DFT results

SevenNet-0 (machine-learned potential) run on W2MoCrN4 (#187) finished: mean atomic volume = 10 Å^3/atom
DFT (r2SCAN) run on VIr5 (#38) finished: mean atomic volume = 14 Å^3/atom
r2SCAN+D3(BJ) run on sodium carbide (NaC) (#71) finished: mean atomic volume = 17 Å^3/atom; vs expt.: volume = 18.05 Å³/atom (diffraction)
MACE-MPA-0 (machine-learned potential) run on KAs2 (C2/m) finished: mean atomic volume = 29 Å^3/atom
PET-OMat-S (machine-learned potential) run on La2Ru2Cd (#71) finished: mean atomic volume = 24 Å^3/atom
vdW-DF-C09 run on MoPt3 (#194) finished: mean atomic volume = 15 Å^3/atom
DFT (r2SCAN) run on marcasite iron(II) disulfide finished: mean atomic volume = 13 Å^3/atom; vs expt.: volume = 13.61 Å³/atom (diffraction)
DFT (r2SCAN) run on Mn7As4 (#187) finished: mean atomic volume = 15 Å^3/atom